Calculated properties

CaPtGa(010) slab in Pnma, orthorhombic, 4.4 Å thick film | GGA-PBEsol | surface energy: 1.0 J/m2
HfSnS4 in C2/m, sheet, 1 layer | PBE+D3(BJ) | electron affinity: 6.2 eV
ruthenium(111) slab in Fm3̄m, cubic, 19.6 Å thick film | optB88-vdW (remark: doubtful: it includes the strain energy of another functional's geometry) | surface energy: 2.7 J/m2
GeSiO₄ in Pmmm, orthorhombic | GGA-PBE | mean electron effective mass: 0.33 m_e
vanadium disilicide, slab cut parallel to the (0001) plane, thickness: approx. 11 Å | GGA-PBEsol (remark: doubtful) | work function: 4.2 eV
titanium orthosilicate in Cmmm, orthorhombic | GGA-PBE (remark: doubtful: it includes the strain energy of another functional's geometry) | formation energy: -2.8 eV/atom
ScMg₂ in I4₁/amd, tetragonal, In substitutional on Mg (In_Mg) (next to 7 Mg and 7 Sc), 6.25% In substitution | GGA-PBE | density of states within about 0.4 eV of the Fermi level: 0.890 states/eV per atom
BiSc₃Se₂Te₃S, neutral missing Sc atom (v_Sc) (next to 3 Se and 3 Te) in a sheet, 20-atom supercell | DFT-LDA (remark: doubtful) | work function: 6.3 eV
NiAg₂Cu₃(100) slab in C2/m, monoclinic, 15.9 Å thick film | r²SCAN | density of states within about 0.2 eV of the Fermi level: 0.446 states/eV per atom
WMoS4 in Cm, sheet, 2 layers | PBE+D3(BJ) | cleavage energy: 0.6 J/m2
PdNiGe₂ in Pmc2₁, orthorhombic | GGA-PBEsol | lattice constant a: 3.495 Å | lattice constant b: 6.002 Å | lattice constant c: 5.520 Å | density: 8.902 g/cm³ | mean distance to the nearest neighbour: 2.392 Å | shortest distance between two atoms: 2.366 Å
MgTaVO₆ in Amm2, orthorhombic | GGA-PBEsol (remark: doubtful) | mean electron effective mass: 2.15 m_e
W₂Se₃Te in C2/m, monoclinic | GGA-PBE (remark: doubtful) | mean electron effective mass: 0.57 m_e
Ge₄TeS₃, atomically thin sheet | SCAN | electron affinity: 3.3 eV
BiSb3Se2Te4 in Cm, sheet, 2 layers | PBE+D3(BJ) (remark: doubtful) | electron affinity: 4.4 eV
Sn₃Si in I4̄2d, tetragonal | LAK | density of states within about 0.4 eV of the Fermi level: 0.424 states/eV per atom
PdSe2 in Pa-3 | PW91 | density of states within about 0.4 eV of the Fermi level: 0.551 states/eV per atom
TiGeSi in Fdd2, (010) surface, 6.4 Å film | GGA-PBEsol | density of states within about 0.2 eV of the Fermi level: 0.969 states/eV per atom
ZrNiGe₂(100) slab in Pmn2₁, orthorhombic, 7.8 Å thick film | SevenNet-0 (machine-learned potential) | surface energy: 1.2 J/m2
In₅GaP₆ in Pm, monoclinic, Zn substitutional on In (Zn_In) (site 1 of 5), 1 in every 10 substituted | DFT-LDA | lattice constant a: 6.972 Å | lattice constant b: 4.020 Å | lattice constant c: 9.930 Å | mean distance from the doped site to its 4 nearest neighbours: 2.342 Å | change in volume per atom: -2.455 %
MnSTe(100) slab in Pca2₁, orthorhombic, 5.9 Å thick film | GGA-PBEsol (remark: doubtful) | density of states within about 0.2 eV of the Fermi level: 0.419 states/eV per atom | spin polarisation near the Fermi level: -59.94 %
YIn₂Cu₃O₆(010) slab in C2/m, monoclinic, 10.1 Å thick film | GGA-PBE | ionization energy: 4.6 eV
Pb3HgSeTe3 in Amm2, (010) surface, 18.2 Å film | GGA-PBEsol | ionization energy: 4.6 eV
GeSi₂N₄(010) slab in P2₁/m, monoclinic, 7.4 Å thick film | GGA-PBEsol | ionization energy: 5.9 eV
Ge₅Si in Imm2, orthorhombic | r²SCAN | formation energy: 0.0 eV/atom
Cu3Au-type Ag₃Au | GGA-PBE | lattice constant a: 4.143 Å
zirconia in Pca2₁, orthorhombic, N substitutional on O (N_O) (3-fold site), 1 in every 16 substituted | r²SCAN | lattice constant a: 5.287 Å | lattice constant b: 5.084 Å | lattice constant c: 5.121 Å | mean distance from the doped site to its 3 nearest neighbours: 2.172 Å | change in volume per atom: 0.694 %
CaCeZr₂O₇ in Imma, orthorhombic, La substitutional on Zr (La_Zr) (site 2 of 2), 1 in every 8 substituted | GGA-PBE | lattice constant a: 7.541 Å | lattice constant b: 7.604 Å | lattice constant c: 10.83 Å | mean distance from the doped site to its 6 nearest neighbours: 2.455 Å | change in volume per atom: 3.484 %
4H-gallium selenide, atomically thin sheet, number of layers: 3 | r²SCAN+rVV10 | ionization energy: 5.6 eV; vs expt.: GaSe (P-6m2): ionisation energy = 5.4 eV (ultraviolet photoemission in ultrahigh vacuum)
WMoTe4 in C2/m, sheet, 1 layer | GGA-PBE (remark: doubtful) | mean electron effective mass: 0.52 m_e
W₄Al₄Bi₃Sb in Imm2, orthorhombic | GGA-PBE | mean distance from Sb to its 10 nearest neighbours: 2.910 Å
TaNbWS6 in Cm | PBE+D3(BJ) | mean distance from S to its 3 nearest neighbours: 2.447 Å